Simulation summary

[r²SCAN] YHfSn in Pnma, No. 62: elastic shear modulus = 46 GPa, tensile modulus = 117 GPa
[HSE06+D3] Ba2LaBiO6 in R-3, No. 148: calculated smallest valence-to-conduction band separation at the same k-point = 4.19 eV, crystal density = 7.27 g/cc, decomposition energy ΔEd (compound minus competing phases) = -79 meV/atom [experiment: Ba2LaBiO6 (C2/m): band gap = 1.6 eV (optical absorption)]
[r2SCAN+rVV10] BaS·8H2O in Amm2: net magnetization = 0.00 μB/atom
[r2SCAN+rVV10] K2MgSiS4 in P21, No. 4: ΔEf = -1.37 eV per atom
[HSE] Ba2YGaO5 in Imma, No. 74: calculated band gap = 4.42 eV
[r²SCAN] Zr3Ti4Al2 in P63/mmc: net magnetization = 0.16 μB/atom
[r²SCAN] MoP in Pnma, No. 62: ΔEf = -0.61 eV per atom
[r2SCAN+rVV10] orthorhombic CsSnBr3 in Pnma, No. 62: ΔE for Br(s) release = 1.33 eV per Br atom, weight loss as bromine in the first decomposition step = 24.4 %